When rhombohedral PtNi2Ge4 in R-3m (-2.4% biaxial strain in the (0001) plane) is calculated with DFT-LDA, the near-Fermi-level density of states (DOS, window half-width ≈ 0.2 eV) is 0.337 states/eV per atom, the strain energy is 16.22 meV/atom and the mean in-plane stress σ∥ (positive = tensile) is -7.554 GPa.
We ran DFT (PBEsol) on tetragonal ZnV2O4 and found that its average volume per atom is 10.3 Å3/atom. In the lab, ZnV2O4 (Fd-3m) shows a volume of 10.62 Å³/atom (diffraction).
When trigonal TaIrCuAl5 in P3m1 is calculated with r2SCAN meta-GGA, the average volume per atom is 15.5 Å3/atom.
We ran MACE-MPA-0 (machine-learned potential) on tetragonal Ni7GaAs2 in I4/mmm and found that its bulk elastic modulus is 165 GPa.
When tetragonal YbLa2O4I in P4/mmm is calculated with DFT (PBEsol) (remark: without LO-TO splitting), the highest phonon wavenumber at q = 0 (without LO–TO splitting) is 477 cm^-1.
When cubic Mn3Ge in Pm-3m (+3% uniaxial strain along [001], other dimensions held) is calculated with PET-OMat-S (machine-learned potential), the strain energy is 7.722 meV/atom and the σ_uniaxial (tensile > 0) is 6.941 GPa.
When monoclinic RhAg3Cu4 in P2/m is calculated with DFT (PBEsol), the E_f is 0.16 eV atom⁻¹.
We ran HSE06+D3 on SnIBr2 in C2/m (-3% biaxial strain in the (001) plane, other dimensions held) and found that its calculated min. direct gap is 3.111 eV.